## Fe3GaAl2 (P4/mmm)
HSE06 hybrid DFT results
remark: doubtful: it relaxed to a cell whose proportions differ from the given one's by over 8%; without LO-TO splitting
highest zone-center phonon: 325 cm-1

## Al2TiSr3O9 (P-3m1), +0.5% biaxial strain in the (0001) plane
r2SCAN meta-GGA results
remark: without LO-TO splitting
highest zone-center phonon: 751 cm-1

## Ag2NiIr2 (R-3m)
DFT (PBEsol) results
remark: without LO-TO splitting
highest zone-center phonon: 238 cm-1

## CaCuO2 (P4/mmm), -1% uniaxial strain along [100]
HSE06 hybrid DFT results
remark: without LO-TO splitting
highest zone-center phonon: 629 cm-1
observed: CaCuO2 (infinite-layer, P4/mmm): highest zone-centre phonon = 573 cm⁻¹ (film, 300 K, infrared reflectivity)

## MgHf2B6 (P6/mmm)
HSE06 hybrid DFT results
remark: without LO-TO splitting
highest zone-center phonon: 874 cm-1

## H6O2ICl (R3m), -3% biaxial strain in the (0001) plane
DFT-LDA results
remark: doubtful: it relaxed to a cell whose proportions differ from the given one's by over 8%; without LO-TO splitting
highest zone-center phonon: 2874 cm-1

## TaLuS4 (P2/c)
HSE03 results
remark: without LO-TO splitting
highest zone-center phonon: 438 cm-1

## cadmium tin arsenide (P-4m2)
r2SCAN meta-GGA results
remark: without LO-TO splitting
highest zone-center phonon: 225 cm-1